HSEsol gives indium aluminum sulfide (InAlS3) in Cm a calculated E_g^dir of 2.725 eV.

GW (G0W0@PBEsol) predicts that ordered In1.5Ga0.5S3 in R3 (uniaxial strain ∥ [11-20]: +1.5%) (remark: doubtful: the step to a band edge, which was taken from another method's bands, may not hold here) has a calculated E_g^dir of 0.815 eV.

HSE06@PBE predicts that ordered AlAs0.5Sb0.5 in R3m (+0.5% (0001) biaxial strain) has a calculated E_g^dir of 1.045 eV.

PBE0@PBE gives Al1 As3 Ga5 P3 in Pm (+1.2% (010) biaxial strain) a calculated E_g^dir of 2.199 eV.

HSE06@PBE gives Ca2HfZrO6 in P4/mmm (on the lattice of Sr2HfZrO6) a calculated E_g^dir of 5.716 eV.

PBE predicts that O2 Si1 in Cmce has a calculated E_g^dir of 5.387 eV. When O2 Si1 (P42/mnm) is measured, the optical gap is 8.75 eV (single crystal, 290 K, optical absorption threshold).

rev-vdW-DF2 predicts that Ge1 Hf1 O8 Ti2 in Pmm2 has a calculated E_g^dir of 2.248 eV.

r2SCAN predicts that lanthanum aluminum oxide (La3AlO6) in Cm has a calculated E_g^dir of 3.672 eV.

PBE0 gives LaSc2N3 in P-3m1 (remark: doubtful: the step to a band edge, which was taken from another method's bands, may not hold here) a calculated E_g^dir of 1.928 eV.

r2SCAN predicts that cubic LaAlO3 in Pm-3m has a calculated E_g^dir of 4.152 eV. Experiment gives LaAlO3 (perovskite, R-3c) a band gap of 5.6 eV.

HSE06@PBE gives ordered Cd0.25Zn0.75S0.75Te0.25 in P3m1 a calculated E_g^dir of 1.034 eV.

PBE predicts that Li2TaNbO6 in Pmm2 (+2.4% shear strain between [010] and [001]) has a calculated E_g^dir of 2.044 eV.